Calculated properties

compound	space group	system	experimental value	functional	remark	result
monoclinic TiSiO4	P21, no. 4	-	-	GGA-PBEsol	doubtful: it relaxed to a cell whose proportions differ from the given one's by over 8%	directionally averaged hole effective mass (harmonic mean) 1.786 m0
ordered WS0.5Se1.5	-	atomically thin sheet	-	GGA-PBE	-	directionally averaged hole effective mass (harmonic mean) 0.446 m0
rhombohedral Zn3Mg4O7	R-3m, no. 166	uniaxial [0001] strain of +2.25%	-	GGA-PBEsol	-	directionally averaged hole effective mass (harmonic mean) 1.096 m0; elastic strain energy 4.068 meV/atom; uniaxial stress σ (positive in tension) 6.349 GPa
M'-YTaO4	P2/c	+2% biaxial strain in the (100) plane	-	GGA-PBE	-	directionally averaged hole effective mass (harmonic mean) 2.003 m0
cubic Ca2KRbF6	Fm-3m, no. 225	-	-	r2SCAN+D4	doubtful	directionally averaged hole effective mass (harmonic mean) 3.694 m0
rhombohedral perovskite GaLaO3	-	-	-	GGA-PBEsol	doubtful	directionally averaged hole effective mass (harmonic mean) 1.270 m0
orthorhombic Hf3GeO8	Pmm2, no. 25	at 3 GPa	-	GGA-PBEsol	doubtful	directionally averaged hole effective mass (harmonic mean) 1.691 m0
orthorhombic Zn2Ca3SrN4	Amm2, no. 38	ε_biax = +1.5% in the (001) plane, all other strains zero	-	r2SCAN meta-GGA	-	directionally averaged hole effective mass (harmonic mean) 0.821 m0; elastic strain energy 3.868 meV/atom; direction-averaged in-plane stress σip (positive for tension) 2.491 GPa
tetragonal NbScCa2O6	P4/mmm, no. 123	-	-	GGA-PBE	doubtful	directionally averaged hole effective mass (harmonic mean) 1.388 m0
rhombohedral LaNaO2	R-3m, no. 166	-	-	GGA-PBEsol	-	directionally averaged hole effective mass (harmonic mean) 1.237 m0
tetragonal ordered Sn0.1Si0.9	I-4, no. 82	-	-	revPBE	-	directionally averaged hole effective mass (harmonic mean) 0.208 m0
tetragonal GaAlCu2S4	I-4, no. 82	ε_biax = -3% in the (001) plane, all other strains zero	-	DFT-LDA	-	directionally averaged hole effective mass (harmonic mean) 0.477 m0
tetragonal ordered Mg0.2Zn0.8O	I-4m2, no. 119	under biaxial strain of +1% in the (110) plane	-	GGA-PBEsol	-	directionally averaged hole effective mass (harmonic mean) 0.559 m0; elastic strain energy 0.687 meV/atom; direction-averaged in-plane stress σip (positive for tension) 0.930 GPa
tetragonal Ta2BaLi2O7	I4/mmm, no. 139	-	-	r2SCAN meta-GGA	-	directionally averaged hole effective mass (harmonic mean) 1.446 m0
trigonal MoTiCaO6	P312, no. 149	-	-	GGA-PBEsol	doubtful	directionally averaged hole effective mass (harmonic mean) 1.849 m0
orthorhombic Zr2SrBaO6	Amm2, no. 38	ε_biax = +3% in the (100) plane, all other strains zero	-	GGA-PBEsol	-	directionally averaged hole effective mass (harmonic mean) 1.468 m0; elastic strain energy 25.97 meV/atom; direction-averaged in-plane stress σip (positive for tension) 8.959 GPa
AlB3As4	Amm2	-	-	r2SCAN meta-GGA	doubtful	directionally averaged hole effective mass (harmonic mean) 0.681 m0
tetragonal SnTiPb2O6	P4mm, no. 99	-	-	revPBE	-	directionally averaged hole effective mass (harmonic mean) 0.674 m0
Ga3Al3PAs5	P3m1	-	-	GGA-PBEsol	-	directionally averaged hole effective mass (harmonic mean) 0.181 m0
MgZnO2	P3m1	-3% biaxial strain in the (10-10) plane, other dimensions held	-	r2SCAN meta-GGA	-	directionally averaged hole effective mass (harmonic mean) 1.286 m0; elastic strain energy 24.88 meV/atom; direction-averaged in-plane stress σip (positive for tension) -15.02 GPa
HfGeSi2O8	Imm2	-2% biaxial strain in the (001) plane	-	GLLB-SC	-	directionally averaged hole effective mass (harmonic mean) 1.544 m0
Sb2S3	-	atomically thin sheet	-	optB88-vdW	-	directionally averaged hole effective mass (harmonic mean) 1.623 m0
orthorhombic Zn3Cd2Se4Te	Imm2, no. 44	under biaxial strain of -1.5% in the (001) plane	-	revPBE	doubtful	directionally averaged hole effective mass (harmonic mean) 0.603 m0
monoclinic ScLiAs2O7	C2, no. 5	uniaxial [100] strain of +1.2%	-	GGA-PBEsol	-	directionally averaged hole effective mass (harmonic mean) 3.572 m0; elastic strain energy 0.459 meV/atom; uniaxial stress σ (positive in tension) 1.097 GPa
orthorhombic Zn3Cd2Mg3S8	Cmm2, no. 35	using the Mg3Cd2Zn3Se8 cell parameters	-	r2SCAN meta-GGA	-	directionally averaged hole effective mass (harmonic mean) 0.540 m0
tetragonal Ca2K3Cl7	I4/mmm, no. 139	-	-	mBJ	-	directionally averaged hole effective mass (harmonic mean) 3.711 m0
orthorhombic GaNaK2As2	Ibam, no. 72	under biaxial strain of -1% in the (001) plane	-	SCAN	doubtful	directionally averaged hole effective mass (harmonic mean) 0.467 m0
Mg5ZnO6	C2/m	-2% biaxial strain in the (001) plane	-	GGA-PBE	-	directionally averaged hole effective mass (harmonic mean) 1.786 m0; elastic strain energy 9.180 meV/atom; direction-averaged in-plane stress σip (positive for tension) -7.634 GPa
rutile TiO2	P42/mnm	-	TiO2 (anatase, I41/amd): hole mass 0.8 m_e	GGA-PBE	-	directionally averaged hole effective mass (harmonic mean) 3.310 m0
rhombohedral CrBr3	R-3, no. 148	ε_biax = -1.5% in the (0001) plane, all other strains zero	unstrained CrBr3 (rhombohedral BiI3 type, R-3): ordered moment 2.83 μB (for Cr, polarized neutron diffraction)	rev-vdW-DF2	-	directionally averaged hole effective mass (harmonic mean) 2.817 m0; highest spin moment of any atom 2.893 Bohr magnetons; elastic strain energy 3.137 meV/atom; direction-averaged in-plane stress σip (positive for tension) -1.229 GPa
trigonal Se	P3121, no. 152	-	hole mass 1.4 m_e (trigonal, density-of-states), shear modulus 6.46 GPa (gray), Young's modulus 23.4 GPa (hexagonal, isotropic average of single-crystal elastic constants, ultrasonics), C11 18.7 GPa (hexagonal, single crystal, 300 K), C12 7.1 GPa (hexagonal, single crystal, 300 K)	r2SCAN+rVV10	doubtful: it relaxed to a cell whose proportions differ from the given one's by over 8%	directionally averaged hole effective mass (harmonic mean) 0.370 m0; G_Hill 11.54 GPa; Young's modulus (Voigt–Reuss–Hill average) 29.28 GPa; elastic tensor component C11 23.12 GPa; elastic tensor component C12 8.71 GPa
tetragonal ordered Rb0.5K0.5H	P4/mmm, no. 123	-	-	WC	-	directionally averaged hole effective mass (harmonic mean) 0.928 m0